Task: estimate the HSE06 hybrid DFT result for hexagonal Cs2MnCdBr6 (space group P-6m2, No. 187) (2 + 2 superlattice) (remark: not the ground state).
Answer: calculated band gap 3.9 eV

Task: estimate the MACE-MPA-0 (machine-learned potential) result for CuAl2-type Cr2B.
Answer: formation energy -0.4 eV per atom

Task: estimate the DFT-LDA result for 1T-CrTe2 (space group P-3m1, No. 164).
Answer: magnetic moment per atom 0.8 μB/atom
Experiment gives it a saturation moment per atom of 0.7 μB (magnetisation).

Task: estimate the GGA-PBEsol result for monoclinic Bi2TaNbO8 (space group P2, No. 3) (1 + 1 superlattice).
Answer: mean atomic volume 13 Å3/atom

Q: What does BEEF-vdW give for tetragonal NiCuSn4 (space group P4/mmm, No. 123)?
A: The calculated band gap is 0.0 eV.

Q: What does WC give for monoclinic In2SbAs (space group Cm, No. 8)?
A: The calculated band gap is 0.0 eV.
Experiment gives InAs0.50Sb0.50 (alloy, zinc blende, F-43m) a band gap of 0.11 eV (film, 5 K, magneto-infrared transmission).

Task: estimate the OFR2 result for cubic Sr2RuNbO6 (space group Fm-3m, No. 225).
Answer: calculated band gap 0.0 eV

Q: What does HSE06 hybrid DFT give for monoclinic TiTaCN (space group C2/m, No. 12) (remark: doubtful: it includes the strain energy of another functional's geometry)?
A: The formation energy is -1.2 eV per atom.

Q: What does GGA-PBEsol give for orthorhombic Pt2Pd2Fe3Co3 (space group Pmn2_1, No. 31) (2 + 2 superlattice)?
A: The volumetric mass density is 12.41 g/cm³, the average nearest-neighbor distance ⟨d_NN⟩ is 2.486 Å, the cell parameter a is 3.575 Å, the unit cell dimension b is 5.290 Å, the unit-cell edge length c is 13.41 Å and the average bond length from Co to its 11 closest atoms is 2.548 Å.

Q: What does HSE06 hybrid DFT give for orthorhombic Ta2RhCu5 (space group Amm2, No. 38)?
A: The calculated band gap is 0.0 eV.

Q: What does PBEsol+SOC give for hexagonal Co4PtNi (space group P6/mmm, No. 191)?
A: The calculated band gap is 0.0 eV.

Task: estimate the PET-OMat-S (machine-learned potential) result for Ba3PtPd4Au4 (space group C2/m) (1 + 1 superlattice).
Answer: formation energy -0.6 eV per atom

Task: estimate the mBJ result for rhombohedral CuAgAl2O4 (space group R-3m, No. 166) (1 + 1 superlattice) (remark: doubtful).
Answer: harmonic mean of the directional hole effective masses 8.059 m_e

Q: What does GGA-PBEsol give for monoclinic Hg2ZnCdS4 (space group Pm, No. 6) (2 + 2 superlattice)?
A: The mean atomic volume is 24 Å3/atom.

Task: estimate the HSE06 hybrid DFT result for tetragonal Pd2AlGa (space group P4/mmm, No. 123) (2 + 2 superlattice).
Answer: formation energy -0.9 eV per atom

Task: estimate the MS-B86bl result for alpha-Ti (space group P63/mmc).
Answer: electronic DOS in a window of about ±0.4 eV centered on the Fermi energy 1.198 states/eV per atom

Q: What does GGA-PBEsol give for orthorhombic TbYCuInC (space group Pmmm, No. 47) (3 + 3 superlattice)?
A: The average bond length from Tb to its 2 closest atoms is 2.457 Å.

Q: What does HSE06 hybrid DFT give for orthorhombic Sr2CuO3 (space group Immm, No. 71)?
A: The calculated band gap is 0.0 eV.
As measured, Sr2CuO3 (Immm) has an optical gap of 1.5 eV (roughly, the absorption edge, at an unstated temperature).

Task: estimate the OFR2 result for orthorhombic MnFePtNi3 (space group Pmmm, No. 47) (1 + 1 superlattice).
Answer: magnetic moment per atom 1.4 μB/atom

Q: What does PBE0 give for tetragonal SrCu2O2 (space group I4_1/amd, No. 141)?
A: The calculated band gap is 4.0 eV.
Measurements on it find an optical gap of 3.3 eV (tetragonal, direct, approximate).

Task: estimate the r2SCAN meta-GGA result for Ni2C (space group P63/mmc).
Answer: volumetric mass density 7.906 g/cm³, average nearest-neighbor distance ⟨d_NN⟩ 1.930 Å, cell parameter a 2.673 Å, unit-cell edge length c 8.787 Å and average bond length from C to its 6 closest atoms 1.930 Å

Q: What does MS-B86bl give for L12 CrPt3 (space group Pm-3m)?
A: The mean atomic volume is 14 Å3/atom.
Experiment gives it a volume of 14.52 Å³/atom (diffraction).

Task: estimate the HISS result for SrCaGe2O6 (space group P4/mmm) (1 + 1 superlattice) (remark: doubtful).
Answer: harmonic mean of the directional hole effective masses 0.913 m_e

Q: What does r2SCAN meta-GGA give for orthorhombic Ta4Mn3Fe (space group Pmmm, No. 47)?
A: The calculated band gap is 0.0 eV.

Task: estimate the RPA@r²SCAN result for rhombohedral MgZnC2N4 (space group R-3m, No. 166) (1 + 1 superlattice).
Answer: formation energy -0.3 eV per atom

Task: estimate the TM result for tetragonal Nb6InSn (space group P-4m2, No. 115) (2 + 2 superlattice) (remark: doubtful: the average over energy may be far from the value at the Fermi level itself, and can even change the other way).
Answer: electronic DOS in a window of about ±0.4 eV centered on the Fermi energy 1.234 states/eV per atom

Task: estimate the MACE-MPA-0 (machine-learned potential) result for tetragonal MgCu2SnSe4 (space group P-42m, No. 111).
Answer: isotropic shear modulus μ (Hill approximation) 18.27 GPa, Young's modulus E in the Hill approximation 48.99 GPa, elastic stiffness coefficient c11 64.03 GPa, elastic stiffness coefficient c12 44.65 GPa, elastic stiffness coefficient c13 43.27 GPa and elastic stiffness coefficient c33 70.55 GPa

Task: estimate the PET-OMAD-S (machine-learned potential) result for monoclinic VWIr4 (space group P2/c, No. 13) (2 + 2 superlattice).
Answer: isotropic shear modulus μ (Hill approximation) 134.8 GPa, Young's modulus E in the Hill approximation 353.9 GPa, ν_VRH 0.313, polycrystalline longitudinal elastic wave velocity v_l 5.003 km/s, transverse elastic wave velocity in the polycrystal 2.612 km/s and Debye temperature derived from elastic moduli 360.5 K

Task: estimate the HSE06 hybrid DFT result for B2 RuAl (space group Pm-3m, No. 221) (remark: doubtful: it includes the strain energy of another functional's geometry).
Answer: formation energy -0.8 eV per atom
Experiment gives it a formation enthalpy of -0.5649 eV/atom (calorimetry).

Q: What does GGA-PBEsol give for Ca2SiGeO6 (space group R-3m) (2 + 2 superlattice)?
A: The Debye temperature derived from elastic moduli is 843.1 K.

Task: estimate the PET-MAD-S 1.6 (machine-learned potential) result for tetragonal Zr2WGe2 (space group P4/mbm, No. 127).
Answer: elastic stiffness coefficient c44 103.0 GPa, Γ-point frequency of the computational cell's topmost phonon branch 280.4 1/cm, ν_VRH 0.216, polycrystalline longitudinal elastic wave velocity v_l 5.350 km/s, transverse elastic wave velocity in the polycrystal 3.219 km/s and Debye temperature derived from elastic moduli 406.5 K

Task: estimate the PET-OMat-S (machine-learned potential) result for orthorhombic HfZrCdC (space group Amm2, No. 38) (1 + 1 superlattice).
Answer: mean atomic volume 17 Å3/atom